Na2AcYS4 (P2/m) was studied in M06-SX, where its theoretical band gap equals 3.7 eV.

Within HSE06, tetragonal B2NP (P-4m2) (pressurized to 2 GPa) is found to have a theoretical band gap of 2.1 eV.

When BaSnO3 (Pm-3m) is measured, the band gap is 3.0 eV. orthorhombic barium metastannate (Cmcm) was studied in HSE06, where its theoretical band gap equals 3.8 eV.

monoclinic Au3Sn6BiSb2 (C2/m) (uniaxial [001] strain of +1.5%, laterally clamped) was studied in HISS, where its theoretical band gap equals 0.0 eV.

trigonal ordered Ta0.5Nb1.5CP (P3m1) was studied in HSE12+SOC, where its theoretical band gap equals 0.0 eV.

In the lab, MgSiO3 (enstatite, Pbca) shows a band gap of 8.8 eV (300 K, normal-incidence specular reflectance). magnesium metasilicate post-perovskite was studied in DD-r2SCANH, where its theoretical band gap equals 9.1 eV.

Within HSE06, tetragonal LaRhGe (P4/nmm) is found to have a theoretical band gap of 0.0 eV.

Experiment gives BaZrN2 (P4/nmm) a band gap of 1.97 eV (polycrystal, optical absorption edge). tetragonal BaZrN2 (P4/nmm) was studied in SCAN, where its theoretical band gap equals 1.4 eV.

In experiments on Bi2Te1.5S1.5 (alloy, R-3m), the band gap is 0.2 eV (ARPES at 10-80 K). orthorhombic ordered Bi2Te1.5S1.5 (Pmn21) was studied in rVV10, where its theoretical band gap equals 0.6 eV.

TaCu5 (P4/mmm) was studied in r2SCAN+SOC, where its theoretical band gap equals 0.0 eV.

In the lab, AlF3 (R-3c) shows a band gap of 11.0 eV (approximate value). alpha-aluminum trifluoride (R-3c) was studied in HSE06, where its theoretical band gap equals 10.6 eV.

Within MS-PBEl, Cu2Sn (P-3m1) (remark: doubtful: the cell isn't fully relaxed) is found to have a theoretical band gap of 0.0 eV.